First-principles data

1. tetragonal Pt4BP in P4/mmm, #123: DFT-r2SCAN atomic volume 14.2 Å³/atom
2. gamma-H4NBr in P4/nmm, #129, under uniaxial strain of +1.5% in the [100] direction: PBEsol+D3 atomic volume 9.9 Å³/atom; vs experiment: unstrained H4NBr (P4/nmm): volume = 11.70 Å³/atom (diffraction)
3. orthorhombic InAl3AsBi3 in Amm2, #38: DFT-r2SCAN atomic volume 31.2 Å³/atom
4. tetragonal PbGeTe4 in I422, #97: DFT-r2SCAN atomic volume 31.3 Å³/atom
5. monoclinic Sb3ScSe2S2Te2 in Cm, #8: PET-OMat-S+D3(BJ) (machine-learned potential) atomic volume 26.3 Å³/atom
6. orthorhombic Mg4Mn4Sn2SiGe in Imm2, #44: PET-OMat-S (machine-learned potential) atomic volume 17.8 Å³/atom
7. GeS2 in I-42d, -1.2% biaxial strain in the (110) plane: rev-vdW-DF2 (remark: doubtful: it relaxed to a cell whose proportions differ from the given one's by over 8%) atomic volume 23.2 Å³/atom; vs experiment: unstrained GeS2 (I-42d): volume = 22.88 Å³/atom (diffraction)
8. trigonal Ta2CN in P3m1, #156: DFT-PBEsol atomic volume 13.3 Å³/atom